DFT results

Formula & Symmetry & Case & Method & Result & measured \\
\hline
trigonal Cu$_2$ScGaO$_4$ & P$\bar{3}$m1, No. 164 & - & SevenNet-l3i5 (machine-learned potential) & elastic constant C44 24.88 GPa; Poisson's ratio (Hill average) 0.353; longitudinal speed of sound in a polycrystal 6.322 km/s; transverse speed of sound in a polycrystal 3.010 km/s; elastic Debye temperature 438.1 K & - \\
rhombohedral La$_2$PbSnO$_6$ & R$\bar{3}$, No. 148 & - & DFT-PBE & volume 17 Å³/atom & - \\
monoclinic In$_2$AlN$_3$ & Cm, No. 8 & - & HSE06@PBE & theoretical smallest direct gap 1.569 eV & - \\
orthorhombic NaH$_2$N & - & +4.5% strain along the [001] axis, no transverse cell relaxation & DFT-PBE & theoretical band gap 2.0 eV & - \\
orthorhombic perovskite NaZnF$_3$ & - & - & DFT-PBEsol & volume 12 Å³/atom & volume 11.72 Å³/atom (293 K, diffraction) \\
rhombohedral InBP$_2$ & R3m, No. 160 & - & DFT-PBE & formation energy 0.2 eV/atom & - \\
orthorhombic KO$_3$Cl & Pnma, No. 62 & - & PBE0@PBE & theoretical smallest direct gap 8.148 eV & KO3Cl (P21/m): band gap 8.0 eV (reflection and photoemission yield spectra) \\
rhombohedral Fe$_2$CoNi$_2$ & R$\bar{3}$m, No. 166 & - & DFT (LDA) & magnetic moment 1.4 μB/atom & - \\